DFT results

Calculations on Sn₇Se₂Te₅ in C2/m (strained +4.5% in shear between [100] and [010]) with PBEsol (remark: without LO-TO splitting) yield a highest phonon wavenumber at q = 0 (without LO–TO splitting) of 136 cm-1.

Calculations on ordered TiGa₀.₅Al₀.₅ in Fm3̄m with RPA@r²SCAN yield a heat of formation of -0.29 eV per atom.

With LDA, we obtain for alpha-BaZrP₂O₈ in C2/m a calculated band gap Eg of 4.48 eV.

With MS1, we obtain for La₂Rh₆BC in Fm3̄m a near-Fermi-level density of states (DOS, window half-width ≈ 0.2 eV) of 0.544 states/eV per atom.

Calculations on ordered ZnSnAs₁.₅Sb₀.₅ in C2 ((001)-plane biaxial strain: -1.6%) with PET-MAD-S 1.6 (machine-learned potential) yield a volume of 26.2 Å³ per atom.

Calculations on wurtzite cadmium selenide in P6₃mc ((101̄0)-plane biaxial strain: -2%) with HSE06 yield a lowest zone-center optical phonon frequency (negative if imaginary) of 34.04 cm-1.

Calculations on L12 trinickel aluminide ((001)-plane biaxial strain: +0.8%) with EAM (force field) yield an E(ε) − E(0) of 0.683 meV per atom and a mean in-plane stress (negative in compression) of 1.132 GPa.

With PET-MAD-S 1.6 (machine-learned potential), we obtain for InGa3As2Sb2 in R3m (remark: without LO-TO splitting) a highest phonon wavenumber at q = 0 (without LO–TO splitting) of 258 cm-1.

Calculations on BaS3 in Aea2 with PBEsol yield a heat of formation of -1.11 eV per atom.

Calculations on Cu3Au-type Ni₃Sn with HSE06 yield a volume of 12.5 Å³ per atom. In experiments on it, the volume is 13.03 Å³/atom (diffraction).

With HSE06, we obtain for InAl5Sb6 in C222 a volume of 30.2 Å³ per atom.

With AM05, we obtain for TiSi₃C₄ in P3m1 (uniaxial strain ∥ [0001]: +2.4%) a calculated minimum direct energy gap of 1.235 eV.

Calculations on TmAgTe₂ in P4̄2₁m with MACE-MPA-0 (machine-learned potential) yield a volume of 29.1 Å³ per atom.

Calculations on MgGa₂Se₄ (magnesium gallium selenide) in P4̄2m with MS2 (remark: doubtful) yield a hole conductivity effective mass (directional harmonic mean) of 0.856 mₑ.

Calculations on LaLuCu2O2Se2 in P4mm with r2SCAN yield a low-frequency dielectric constant of 21.0.

With PBEsol, we obtain for IrPt3Sn8 in Pm-3m a bulk modulus of 113 GPa.

With PBEsol, we obtain for CsTiO₆Br in P312 (using the CsTiO₆I cell parameters) (remark: doubtful) an orientationally averaged electronic relative permittivity εr,∞ of 4.297 and a n_avg (long-wavelength limit, mean over directions) of 2.073.

Calculations on MnSe (manganese(II) selenide) in Pmc2₁ (using the MnS cell parameters) with PBEsol (remark: doubtful: a control may not isolate what it is meant to, or may not be quite as described) yield a maximum phonon frequency at Γ (simulation cell) of 305.1 cm-1.

With PBEsol, we obtain for Sr2PdPtSb2 in Pc a heat of formation of -0.92 eV per atom.

Calculations on La₃Ga₂ in I4/mmm (using the La₃Cd₂ cell parameters) with HSEsol yield a calculated band gap Eg of 0.00 eV.

Calculations on LiIrSe₂ in R3̄m ((112̄0)-plane biaxial strain: +1.5%) with LDA yield an E(ε) − E(0) of 2.534 meV per atom and a mean in-plane stress (negative in compression) of 1.494 GPa.

Calculations on NaAg₃HfS₄ in P4̄3m (strained +2.25% in shear between [001] and [110]) with r2SCAN yield a lowest zone-center optical phonon frequency (negative if imaginary) of 35.09 cm-1, an orientationally averaged electronic relative permittivity εr,∞ of 4.637 and a n_avg (long-wavelength limit, mean over directions) of 2.153.

With OFR2, we obtain for InGa₄AsBi₄ in R3m a near-Fermi-level density of states (DOS, window half-width ≈ 0.2 eV) of 0.128 states/eV per atom.

With PBEsol, we obtain for MgZn4S4Se in R3m (+3% biaxial strain in the (0001) plane, other dimensions held) a low-frequency dielectric constant of 9.7.